Simulation summary

With PBEsol, we obtain for CdSnSb2 (R3m) an average DOS within approximately ±0.2 eV of the Fermi level of 0.217 states/eV per atom and a Fermi-surface average of v_F of 4.751 10⁵ m/s. Calculations on Pt3Zn3AlPb (Amm2) with LAK yield an average DOS within approximately ±0.2 eV of the Fermi level of 0.258 states/eV per atom. With PBE, we obtain for orthorhombic Ni6CoMn (No. 25) an average DOS within approximately ±0.2 eV of the Fermi level of 1.167 states/eV per atom, a spin polarisation near the Fermi level of -54.84 % and a maximum site-projected spin moment of 2.952 μ_B. With GFN1-xTB (tight binding), we obtain for rhombohedral Cu2I3 (No. 167) (at 8 GPa) an average DOS within approximately ±0.2 eV of the Fermi level of 1.059 states/eV per atom. Calculations on orthorhombic VSi4C5 (No. 44) with PBEsol yield an average DOS within approximately ±0.2 eV of the Fermi level of 0.305 states/eV per atom, a spin polarisation near the Fermi level of 80.79 % and a maximum site-projected spin moment of 0.644 μ_B. Calculations on hexagonal InNiAu (No. 194) with LDA yield an average DOS within approximately ±0.2 eV of the Fermi level of 0.446 states/eV per atom. With r2SCAN, we obtain for rhombohedral MoTaN2 (No. 166) an average DOS within approximately ±0.2 eV of the Fermi level of 0.653 states/eV per atom and a Fermi-surface average of v_F of 5.584 10⁵ m/s. Calculations on orthorhombic GaAuSe2 (No. 23) (constrained to the TlGaSe2 lattice) with PBE (remark: doubtful) yield an average DOS within approximately ±0.2 eV of the Fermi level of 0.275 states/eV per atom. Calculations on trigonal PtNiTe2 (No. 164) (constrained to the PdPtTe2 lattice) with r2SCAN yield an average DOS within approximately ±0.2 eV of the Fermi level of 0.651 states/eV per atom and a Fermi-surface average of v_F of 4.843 10⁵ m/s. With r2SCAN, we obtain for hexagonal WC (No. 194) (at 10 GPa) an average DOS within approximately ±0.2 eV of the Fermi level of 0.263 states/eV per atom. Calculations on tetragonal FeNi (No. 99) ((001) biaxial strain, ε = -1%) with PBEsol yield an average DOS within approximately ±0.2 eV of the Fermi level of 0.754 states/eV per atom, a spin polarisation near the Fermi level of -45.75 % and a maximum site-projected spin moment of 2.667 μ_B. When unstrained FeNi (alloy, Fm-3m) is measured, the ordered moment is 2.6 μB (for Fe, neutron diffuse scattering). Calculations on Cd2SeTe (R-3m) with LDA yield an average DOS within approximately ±0.2 eV of the Fermi level of 0.299 states/eV per atom and a Fermi-surface average of v_F of 5.017 10⁵ m/s. Calculations on hexagonal SnS2 (No. 194) with PBE+D3(BJ) (remark: doubtful) yield an average DOS within approximately ±0.2 eV of the Fermi level of 0.137 states/eV per atom. Calculations on Ru3NiSi4 (Pm) (-1.2% biaxial strain in the (100) plane) with LDA yield an average DOS within approximately ±0.2 eV of the Fermi level of 0.404 states/eV per atom. Calculations on trigonal Si2CGe (No. 156) ((10-10) biaxial strain, ε = -1%) with LDA yield an average DOS within approximately ±0.2 eV of the Fermi level of 0.236 states/eV per atom, a strain-induced change in total energy of 2.023 meV atom⁻¹ and a direction-averaged in-plane stress σ_ip (positive for tension) of -2.467 GPa. Calculations on monoclinic NiRuGe2 (No. 11) ((001) biaxial strain, ε = +1.2%) with rSCAN yield an average DOS within approximately ±0.2 eV of the Fermi level of 0.356 states/eV per atom, a strain-induced change in total energy of 3.472 meV atom⁻¹ and a direction-averaged in-plane stress σ_ip (positive for tension) of 3.080 GPa. Calculations on tetragonal Sb2S2Te (No. 139) (at 4 GPa) with PBE+D3(BJ) (remark: doubtful) yield an average DOS within approximately ±0.2 eV of the Fermi level of 0.112 states/eV per atom. Calculations on orthorhombic ScB3N4 (No. 44) with LDA yield an average DOS within approximately ±0.2 eV of the Fermi level of 0.203 states/eV per atom. With PBEsol, we obtain for orthorhombic AlCu3 (No. 59) an average DOS within approximately ±0.2 eV of the Fermi level of 0.316 states/eV per atom. With PBE, we obtain for rhombohedral VTiCN (No. 160) an average DOS within approximately ±0.2 eV of the Fermi level of 0.432 states/eV per atom and a Fermi-surface average of v_F of 4.223 10⁵ m/s. Calculations on Ag5CuGaSn (Pmm2) (+1.5% uniaxial strain along [100]) with WC yield an average DOS within approximately ±0.2 eV of the Fermi level of 0.279 states/eV per atom. With PW91, we obtain for CsCl-type RuSi (at 12 GPa) an average DOS within approximately ±0.2 eV of the Fermi level of 0.111 states/eV per atom. Calculations on orthorhombic Al2TaTi (No. 47) with PBE+SOC yield an average DOS within approximately ±0.2 eV of the Fermi level of 0.627 states/eV per atom and a Fermi-surface average of v_F of 4.026 10⁵ m/s. With PBEsol, we obtain for monoclinic W3Ge2Si4 (No. 8) an average DOS within approximately ±0.2 eV of the Fermi level of 0.123 states/eV per atom. Calculations on tetragonal Cr2CaBaO6 (No. 123) (magnetic ordering: ferromagnetic) with PBEsol+U yield an average DOS within approximately ±0.2 eV of the Fermi level of 0.500 states/eV per atom, a spin polarisation near the Fermi level of 99.88 % and a maximum site-projected spin moment of 2.158 μ_B. Calculations on PbVN2F2 (Pm) (on the lattice of HfVN2F2) with LDA+U yield an average DOS within approximately ±0.2 eV of the Fermi level of 0.383 states/eV per atom. Calculations on Mn3SnC (Pm-3m) with optB86b-vdW yield an average DOS within approximately ±0.2 eV of the Fermi level of 0.775 states/eV per atom, a spin polarisation near the Fermi level of -39.06 % and a maximum site-projected spin moment of 1.060 μ_B. In experiments on it, the ordered moment is 2.4 μB (cubic antiperovskite, powder, for Mn, neutron diffraction). Calculations on AgAl (R-3m) (-1.2% biaxial strain in the (0001) plane) with LDA yield an average DOS within approximately ±0.2 eV of the Fermi level of 0.302 states/eV per atom, a Fermi-surface average of v_F of 9.996 10⁵ m/s, a strain-induced change in total energy of 2.909 meV atom⁻¹ and a direction-averaged in-plane stress σ_ip (positive for tension) of -2.578 GPa. With PBE, we obtain for hexagonal MnBC (No. 187) an average DOS within approximately ±0.2 eV of the Fermi level of 0.310 states/eV per atom, a Fermi-surface average of v_F of 4.709 10⁵ m/s, a spin polarisation near the Fermi level of -42.28 % and a maximum site-projected spin moment of 3.392 μ_B. With r2SCAN+SOC, we obtain for orthorhombic Ti2CSi (No. 59) (at 3 GPa) an average DOS within approximately ±0.2 eV of the Fermi level of 0.347 states/eV per atom. With PBE+D3(BJ), we obtain for trigonal SnTe2 (No. 164) an average DOS within approximately ±0.2 eV of the Fermi level of 0.537 states/eV per atom and a Fermi-surface average of v_F of 9.160 10⁵ m/s. With r2SCAN+rVV10, we obtain for a freestanding sheet of WVTe4 (constrained to the TaWTe4 lattice) an average DOS within approximately ±0.2 eV of the Fermi level of 0.295 states/eV per atom, a spin polarisation near the Fermi level of -49.47 % and a maximum site-projected spin moment of 1.172 μ_B.